First-principles data

1. RuS₂ (P4₂/mnm): LDA E_form -0.48 eV/atom [observed: RuS2 (Pa-3): formation enthalpy -48.1 kcal/mol (298 K)]
2. MgLi₂I₄ (C2/m): r²SCAN V/N 33.5 Å³ per atom
3. BiTlAg₂Cl₆ (R3), +3% biaxial strain in the (0001) plane, other dimensions held: PBEsol (remark: without LO-TO splitting) ω_max(Γ) 246 1/cm
4. Be₂Si (Fm-3m): PET-OMAD-S (machine-learned potential) (remark: without LO-TO splitting) ω_max(Γ) 463 1/cm
5. IrGe (R-3m): PBEsol density of states N(E) averaged over approximately EF ± 0.2 eV 0.480 states/eV per atom, avg. Fermi velocity vF 6.260 10⁵ m/s, isotropic shear modulus μ (Hill approximation) 27.70 GPa, VRH Young's modulus 79.23 GPa, C11 247.5 GPa, C12 200.3 GPa
6. MgRb₂GeTe₄ (I-42m), +1.6% biaxial strain in the (100) plane: LDA energy relative to the unstrained structure 2.479 meV/atom, mean in-plane stress σ∥ (positive = tensile) 0.741 GPa
7. In2Al2AsN3 (P3m1): PBEsol density of states N(E) averaged over approximately EF ± 0.2 eV 0.185 states/eV per atom
8. BaAl2O4 (P6322), -1.5% uniaxial strain along [1-100]: r²SCAN energy relative to the unstrained structure 1.216 meV/atom, uniaxial stress σ (positive in tension) -1.737 GPa
9. HfBa₂Se₄ (I4/mmm), +0.5% biaxial strain in the (001) plane: PBEsol lowest Γ-point phonon frequency excluding acoustic modes (imaginary reported as negative) -28.56 1/cm
10. InZn₂CuSr (Imm2): r²SCAN mass per unit volume 6.248 g/cc, average nearest-neighbor distance 2.695 Å, lattice parameter a 4.354 Å, cell parameter along the b axis 4.363 Å, unit-cell parameter c 11.10 Å, mean distance d_avg of the 5 nearest atoms from the Cu site 2.583 Å
11. Mn₂SrBa₂O₈ (R-3m), +0.75% biaxial strain in the (0001) plane: r2SCAN+rVV10 largest atomic spin magnetic moment 1.537 μ_B, energy relative to the unstrained structure 0.732 meV/atom, mean in-plane stress σ∥ (positive = tensile) 1.034 GPa
12. ZrSnICl₅ (P1): r²SCAN E_form -1.61 eV/atom
13. tetragonal zircon BiVO4 (I41/amd): r²SCAN V/N 14.4 Å³ per atom [observed: volume 14.63 Å³/atom (diffraction)]
14. TaInO₄ (Cmmm), +4.5% biaxial strain in the (001) plane: PET-OMAD-S+D3(BJ) (machine-learned potential) energy relative to the unstrained structure 45.85 meV/atom, mean in-plane stress σ∥ (positive = tensile) 12.57 GPa
15. Sn₄NiCo (R-3m): PBEsol V/N 19.4 Å³ per atom
16. B₇N₄P₃ (I-4m2): HSE06 theoretical minimum direct band gap 1.644 eV
17. TaRbOI₃Br (P1): HSE06+D3(BJ) compression modulus 20 GPa
18. HfGe (Cmcm): HSE12s (remark: doubtful: it includes the strain energy of another functional's geometry) energy relative to the Fm-3m phase -23.50 meV/atom
19. orthorhombic CuGeO₃, -1% uniaxial strain along [010]: rVV10 (remark: not the ground state; without LO-TO splitting) ω_max(Γ) 785 1/cm [observed: unstrained CuGeO3 (Pmma): highest zone-centre phonon 879 cm⁻¹ (Raman scattering)]
20. NiS₂ (P-3m1), on the lattice of NiSe2: HSE06 theoretical band gap Eg 0.00 eV [observed: unstrained NiS2 (Pa-3): band gap 0.27 eV]
21. Hg₄S₂SeTe (P-4m2): HSE06 V/N 29.1 Å³ per atom
22. Cu₂AuPtPd (Cm), at 5 GPa: r²SCAN density of states N(E) averaged over approximately EF ± 0.2 eV 0.384 states/eV per atom
23. InGa2AlAs4 (Pmm2), +0.8% biaxial strain in the (100) plane: SevenNet-0 (machine-learned potential) V/N 25.3 Å³ per atom
24. Sr2PbO4 (P21/m): r²SCAN mass per unit volume 5.649 g/cc, average nearest-neighbor distance 2.170 Å, lattice parameter a 6.309 Å, cell parameter along the b axis 6.312 Å, unit-cell parameter c 6.937 Å, β (conventional cell) 108.2 °